- Ca2RuCuO6 in R3, #146: MACE-MPA-0 (machine-learned potential) lowest zone-centre optic mode frequency (negative when imaginary) 136.1 cm-1
- Cs2TlRhCl6 in Fm-3m, #225: DFT (PBEsol) static k value 11
- wurtzite CdS, wurtzite input cell: DFT (PBEsol) (remark: doubtful) static k value 10; vs experiment: static permittivity 9.53 (300 K, for longitudinal acoustic mode)
- Cd3HgSe2Te2 in Amm2, #38: PET-OMat-S (machine-learned potential) shear modulus (VRH average) 13.83 GPa, Hill Young's modulus EH 37.08 GPa, Poisson's ratio (Voigt–Reuss–Hill average) 0.341, speed of sound (longitudinal, polycrystalline) 3.107 km/s, polycrystalline transverse sound velocity 1.526 km/s, Debye characteristic temperature from elastic data 158.7 K
- Ta5CoRu5Pt in Imm2, #44: r2SCAN+rVV10 cell volume per atom 15 Å³ per atom
- anatase TiO2 in I41/amd, #141: LAK cell volume per atom 12 Å³ per atom; vs experiment: volume 11.17 Å³/atom (diffraction)
- TiRh6Al5 in Cmmm, #65: PET-OMat-S (machine-learned potential) bulk modulus K 188 GPa
- NiV2S4 in C2/m, on the lattice of NiAl2S4: DFT (PBEsol) total magnetic moment per atom 0.0 μ_B/atom
- MnCo2Pd8 in C2/m, #12: PBEsol+DMFT calculated electronic band gap 0.0 eV
- C16H22Br6F2As2Sn in P-1, #2: r2SCAN+D3(BJ) lowest zone-centre optic mode frequency (negative when imaginary) 21.26 cm-1, average high-frequency dielectric constant 2.981, isotropically averaged refractive index n(λ → ∞) 1.726
- RuCo3Ag in R3m, #160, at 4 gigapascals: PET-OMat-S (machine-learned potential) cell volume per atom 13 Å³ per atom
- UCu4Al8 in I4/mmm: DFT (PBEsol) total magnetic moment per atom 0.2 μ_B/atom
- Sr4Bi2O in I4/mmm, #139: DFT-LDA (remark: doubtful: it includes the strain energy of another functional's geometry) ΔHf -1.6 eV/atom
- Zr3AlN in Cmcm, #63, (010) plane strained biaxially by +0.8%: HSE06 hybrid DFT density of states within about 0.2 eV of the Fermi energy 0.387 states/eV per atom, strain energy per atom 2.126 meV/atom, mean biaxial stress (tension positive) 2.432 GPa
- CsBiTe2 in R3m: DFT-LDA (remark: doubtful) hole effective mass (harmonic mean over directions) 1.620 m₀
- NbCoNO in P4/nmm, #129: DFT-LDA density of states within about 0.2 eV of the Fermi energy 0.406 states/eV per atom
- TiZrBi in P4/nmm, #129, constrained to the ScZrBi lattice: PET-OMat-S (machine-learned potential) shear modulus (VRH average) 18.85 GPa, Hill Young's modulus EH 49.96 GPa, C11 67.71 GPa, C12 59.90 GPa, C13 21.34 GPa, C33 90.06 GPa
- Ag2Bi2ZrO4Se2 in I4/mmm, #139, (001) plane strained biaxially by +1.5%, remaining dimensions unchanged: r2SCAN meta-GGA avg. NN distance rNN 2.479 Å, d_min(O–first shell) 2.305 Å, distance from oxygen to the furthest atom in its first coordination sphere 2.750 Å
- RuInO4 in P21/c, +3% biaxial strain in the (001) plane: PBEsol+DMFT calculated electronic band gap 0.5 eV
- Fe3CoPdMn in P3m1: HSE06 hybrid DFT density of states within about 0.2 eV of the Fermi energy 0.390 states/eV per atom, spin polarization ratio near the Fermi energy -48.57 %, max. atomic spin moment ms 3.822 Bohr magnetons
- LaNi2In in R-3m, #166: r2SCAN meta-GGA calculated density 7.651 g/cm^3, avg. NN distance rNN 2.642 Å, lattice parameter along the a axis 4.454 Å, lattice parameter c 14.06 Å, shortest interatomic distance involving Ni 2.604 Å
- InGaP2 in R3m, #160, ordered, space group R3m, 12% unlike pairs: r2SCAN meta-GGA E_rel (reference: R3m ordering, 25% unlike pairs) -0.647 meV/atom
- Fe3CoNi12 in P4/mmm, #123: DFT (PBEsol) ΔHf -0.1 eV/atom
- Ag3Zn2F7 in I4/mmm, #139: r2SCAN meta-GGA me* 0.43 m₀